YMn6Ga2Al4 [Amm2] by DFT (r2SCAN) => formation energy -0.28 eV per atom
CrCsF4 [Cmcm, no. 63] by r2SCAN+U => magnetic moment 0.50 μB per atom
Cs2SiTe3 [C2/m, no. 12], nonmagnetic calculation by DFT (PBE) => volume 48.1 Å³ per atom
Nowotny–Juza ZnLiN by hybrid DFT (HSE06) => theoretical least direct gap 1.90 eV; vs experiment: band gap 1.98 eV (photoacoustic spectroscopy)
AsF [P21/m, no. 11] by r2SCAN+rVV10 => theoretical band gap 0.00 eV
CuPt-ordered GaAlAs2 [R3m] by a fit to the RPA's screening (on r2SCAN's bands) => inverse range of the screening 1.19 Å⁻¹
ReMn2MgO6 [R3, no. 146] by r2SCAN+U (remark: the magnetic order is undecided) => magnetic moment 0.00 μB per atom
CdPbS2 [R-3m, no. 166] by HSE06 with spin-orbit coupling => excess of the least direct gap over the band gap by HSE06 with spin-orbit coupling 0.13 eV, narrowing of HSE06's band gap by spin-orbit coupling 0.15 eV
Fe3MnBaO7 [P3, no. 143] by r2SCAN+U => magnetic moment 0.08 μB per atom
Cr2Li5H13 [C2/m, no. 12] by DFT (r2SCAN) => formation energy -0.24 eV per atom
PbNaIO6 [P42nm, no. 102] by r2SCAN+rVV10 => theoretical band gap 0.39 eV
Mo3CsO8 [P-3m1, no. 164] by hybrid DFT (HSE06) => formation energy -2.02 eV per atom
CaSr2N6 [C2/m, no. 12] by DFT (PBE) => density 3.77 g/cm³, energy above competing phases 6 meV/atom, cohesive energy 4.56 eV/atom, states at Fermi level 0.50 per eV per atom
CaSr2AsN [Imma, no. 74] by DD-RSH-CAM with spin-orbit coupling => theoretical excess of the least direct gap over the band gap by DD-RSH-CAM 0.00 eV
MnCo3O4 [R-3m, no. 166] by r2SCAN+U => formation energy -1.41 eV per atom
InPdV [P63/mmc, no. 194] by DFT (PBE) => magnetic moment 0.00 μB per atom
Mn7O8 [Fm-3m, no. 225] by PBE+U => theoretical least direct gap 1.37 eV
MnCrO4H2 [Cc, no. 9] by PBE+U => largest atomic moment 3.39 μB, magnetisation 0.17 T, lead of parallel spins over the best other order -5 meV per magnetic atom
Ti2Cd [I4/mmm] by DFT (PBE) => volume 18.5 Å³ per atom; vs experiment: volume 18.36 Å³/atom (diffraction)
TlB3O6 [C2, no. 5] by r2SCAN+rVV10 => magnetic moment 0.00 μB per atom
LaCa10Li [P4/mmm, no. 123] by DFT (r2SCAN) => formation energy 0.02 eV per atom
ScFeC2 [P4/nmm] by DFT (r2SCAN) => spin polarisation of a current along its best direction 0.0 %, largest altermagnetic splitting 0.00 eV, mean altermagnetic splitting 0.000 eV
CrLiS2 [I41/amd, no. 141] by hybrid DFT (HSE06) => theoretical band gap 1.64 eV
NiTlCl3 [P63/mmc, no. 194] by hybrid DFT (HSE06) => theoretical least direct gap 3.83 eV